Task: estimate the PBEsol result for V6GaPb in Pm-3.
Answer: atomic volume 14.3 Å^3/atom

Task: estimate the r2SCAN result for trigonal Pb5C3Ge2 in No. 156 (at 1.5 GPa).
Answer: atomic volume 23.0 Å^3/atom

Q: What does PBE+D3 give for hexagonal Hg in No. 191?
A: The atomic volume is 28.4 Å^3/atom.
Experimentally, Hg (P21/c) has a volume of 45.13 Å³/atom (diffraction).

Task: estimate the PBE result for sulvanite-type Cu3TaS4.
Answer: atomic volume 21.5 Å^3/atom

Task: estimate the LDA result for hexagonal NaCuAs in No. 194.
Answer: atomic volume 19.1 Å^3/atom

Task: estimate the PBE result for tetragonal Mn3AgN in No. 115.
Answer: atomic volume 12.4 Å^3/atom
When Mn3AgN (Pm-3m) is measured, the volume is 12.99 Å³/atom (diffraction).

Task: estimate the r2SCAN result for monoclinic TaNb2AsO10 in No. 6 (at 16 GPa).
Answer: atomic volume 12.3 Å^3/atom

Task: estimate the PBE+D3(BJ) result for bulk Janus 3R-MoSSe.
Answer: atomic volume 18.4 Å^3/atom

Q: What does LDA give for rhombohedral Sb2Te3 in No. 166?
A: The atomic volume is 30.5 Å^3/atom.
Measurements on Sb2Te3 (R-3m) find a volume of 31.97 Å³/atom (302 K, diffraction).

Task: estimate the PET-MAD-S 1.6 (machine-learned potential) result for Cu6TaNbTe8 in P-42m (-0.8% biaxial strain in the (110) plane).
Answer: atomic volume 26.2 Å^3/atom

Task: estimate the PBEsol result for hexagonal Hf5CuSn3 in No. 193 (-2.4% uniaxial strain along [0001]).
Answer: atomic volume 19.6 Å^3/atom

Task: estimate the LDA result for half-Heusler YPtBi (-1.5% biaxial strain in the (111) plane).
Answer: atomic volume 23.6 Å^3/atom

Q: What does PBE give for AgBiO2 in R-3m?
A: The atomic volume is 15.9 Å^3/atom.

Task: estimate the r2SCAN+D3(BJ) result for cubic LaAlO3 in Pm-3m (at 12 GPa).
Answer: atomic volume 10.3 Å^3/atom
Experimentally, LaAlO3 (Pm-3m) at ambient pressure has a volume of 11.08 Å³/atom (diffraction).

Q: What does PW91 give for orthorhombic ordered In0.5Al0.5As0.5Sb0.5 in No. 25?
A: The atomic volume is 29.6 Å^3/atom.

Task: estimate the PBEsol result for orthorhombic SrGe6N8 in No. 44.
Answer: atomic volume 13.6 Å^3/atom

Q: What does PBE give for SrAl2Si2 in P-3m1?
A: The atomic volume is 22.8 Å^3/atom.

Task: estimate the PBE result for rhombohedral La2CuSnO6 in No. 148.
Answer: atomic volume 13.3 Å^3/atom

Q: What does PET-OMAD-S (machine-learned potential) give for tetragonal MgNiH2 in No. 123?
A: The atomic volume is 8.3 Å^3/atom.

Task: estimate the TPSS result for orthorhombic ScPb2NbO6 in No. 25 (-1.6% uniaxial strain along [010]).
Answer: atomic volume 13.9 Å^3/atom

Task: estimate the MACE-MPA-0 (machine-learned potential) result for tetragonal CaAg2GeO4 in No. 121.
Answer: atomic volume 16.1 Å^3/atom

Task: estimate the PBEsol result for tetragonal ScTaO4 in No. 115.
Answer: atomic volume 10.4 Å^3/atom

Q: What does RPBE give for NbN in Fm-3m?
A: The atomic volume is 11.0 Å^3/atom.
Experiment gives it a volume of 10.47 Å³/atom (diffraction).

Q: What does PET-OMat-S (machine-learned potential) give for WSi3O8 in C2/m?
A: The atomic volume is 9.0 Å^3/atom.

Q: What does PBE give for hexagonal ScCo4Si in No. 187 (+2.4% biaxial strain in the (0001) plane)?
A: The atomic volume is 13.4 Å^3/atom.

Task: estimate the PBE result for PrMn2Fe2Sn2 in Pnnm.
Answer: atomic volume 18.5 Å^3/atom

Task: estimate the PBEsol result for monoclinic ordered In0.5Al0.5GaO3 in No. 8.
Answer: atomic volume 10.7 Å^3/atom

Task: estimate the r2SCAN+rVV10 result for 1T-PdTe2.
Answer: atomic volume 24.6 Å^3/atom
Experiment gives it a volume of 23.90 Å³/atom (113 K, diffraction).

Task: estimate the optB86b-vdW result for trigonal ordered Ti0.5Zr0.5SSe in No. 156.
Answer: atomic volume 22.0 Å^3/atom

Q: What does PBE give for orthorhombic ordered Sr0.5Ca0.5TaO3 in No. 38?
A: The atomic volume is 12.5 Å^3/atom.

Task: estimate the rigid-ion Morse (force field) result for tetragonal ordered Ba0.5Sr0.5TiO3 in No. 123 (-2.4% uniaxial strain along [110]).
Answer: atomic volume 12.3 Å^3/atom

Task: estimate the PBEsol result for tetragonal Ba2FeNbO6 in No. 123 (+3% biaxial strain in the (001) plane) (remark: not the ground state).
Answer: atomic volume 13.5 Å^3/atom